{"formula": "Ga2AlAs3", "sg": "P3m1", "case": "on the lattice of Ga2AlP3", "xc": "r2SCAN", "electron effective mass m* [m0]": 0.34}
{"formula": "Zn3S2Te", "sg": "P3m1", "xc": "LDA", "ΔH_f [eV atom⁻¹]": -0.65}
{"formula": "ordered Al0.75Ga0.25N", "sg": "Pm", "xc": "HSE06", "calculated E_g^dir [eV]": 4.740, "measured": "Al0.75Ga0.25N (alloy, P63mc): band gap = 5.2 eV (film, doped, 295 K, photoluminescence)"}
{"formula": "CoRh", "sg": "P21/m", "case": "on the lattice of CoFe", "xc": "RPBE", "remark": "doubtful", "avg. Fermi velocity v_F [10⁵ m/s]": 2.478}
{"formula": "SnH2", "sg": "Fm-3m", "xc": "PET-MAD-S 1.6 (machine-learned potential)", "volume per atom [Å³ per atom]": 12.7}
{"formula": "WC-type niobium nitride", "sg": "P-6m2", "case": "-3.6% biaxial strain in the (10-10) plane", "xc": "PBE", "volume per atom [Å³ per atom]": 10.4, "measured": "unstrained NbN (P-6m2): volume = 10.44 Å³/atom (diffraction)"}
{"formula": "PbSi4C2Ge3", "sg": "R3m", "case": "-2.4% biaxial strain in the (0001) plane", "xc": "rev-vdW-DF2", "lattice parameter a [Å]": 3.228, "lattice parameter c [Å]": 56.22, "calculated density [g/cm3]": 5.514, "⟨d_NN⟩ [Å]": 2.159, "smallest first-neighbour distance of lead [Å]": 2.569, "largest Pb–ligand distance in the first coordination shell [Å]": 2.569}
{"formula": "Hf3Si3N8", "sg": "Imm2", "case": "at 4 GPa", "xc": "PBEsol", "m_h* (harmonic average over directions) [m0]": 1.959}